Compound  Space group  System  expt.  Method  Remark  Result
Hf3Si3N8  P-6, #174  -  -  PET-OMAD-S (machine-learned potential)  -  ΔHf -1.3 eV/atom
Sc2InGaO6  P-3m1  -  -  GW (G0W0 from PBEsol)  -  calculated minimum direct energy gap 3.220 eV
Zr2Ge2TeO  P4mm, #99  external pressure of 7.5 GPa  -  MACE-MPA-0 (machine-learned potential)  -  volume 18 A^3/atom
monoclinic ZrO2  -  +1.5% uniaxial strain parallel to [010]  unstrained ZrO2 (P21/c): volume = 11.70 Å³/atom (diffraction)  PET-MAD-S 1.6 (machine-learned potential)  -  volume 12 A^3/atom
HfZr3O8  C222, #21  (100)-plane biaxial strain: +3%, cell clamped out of plane  -  r2SCAN  doubtful  directionally averaged hole effective mass (harmonic mean) 1.269 m0
MgZn3O4  Amm2  +1.5% uniaxial strain along [001]  -  rigid-ion Morse (force field)  -  volume 12 A^3/atom
HgCd2Zn2S5  R3m  +1% biaxial strain in the (0001) plane  -  PBE  -  lattice strain perpendicular to the (0001) planes -0.729 %
BAlP2  P3m1, #156  -  -  PBE  without LO-TO splitting  ω_max(Γ) 685 cm⁻¹
ZnTe  -  +0.8% uniaxial strain parallel to [001]  unstrained ZnTe (zinc blende, F-43m): highest zone-centre phonon = 177 cm⁻¹ (single crystal, 300 K, off-resonance Raman)  PBE  without LO-TO splitting  ω_max(Γ) 169 cm⁻¹
AuSbPBr  P3m1, #156  external pressure of 2 GPa  -  PBE+D3(BJ)  -  calculated band gap Eg 0.0 eV
Cu  -  -  volume = 11.50 Å³/atom (diffraction)  CHGNet 0.3.0 (machine-learned potential)  -  volume 12 A^3/atom
Nb2CN  P4/nmm, #129  +4.5% uniaxial strain parallel to [001]  -  PBEsol  -  calculated band gap Eg 0.0 eV
Cd2HgZnSe4  Cm, #8  -  -  PBEsol  -  mean first-shell distance ⟨R⟩ for the Se site 2.658 angstrom
NbC  P-6m2, #187  -  NbC (Fm-3m): shear modulus = 167 GPa (average shear modulus), Young's modulus = 429 GPa (polycrystal, 300 K, nanoindentation)  MACE-MPA-0 (machine-learned potential)  -  Hill shear modulus 81.55 GPa; modulus of elasticity (Hill average) 226.4 GPa; elastic modulus C11 469.3 GPa; elastic modulus C12 271.8 GPa; elastic modulus C13 247.4 GPa; elastic modulus C33 583.7 GPa
Cs2Pb2Cl3Br3  P4mm, #99  -  -  PBEsol  -  volume 38 A^3/atom
Pb6S3Se2Te  P2/m, #10  -2% uniaxial strain parallel to [100]  -  PET-OMat-S (machine-learned potential)  -  E(ε) − E(0) 1.598 meV per atom; longitudinal stress in uniaxial tension (+) or compression (−) -0.855 GPa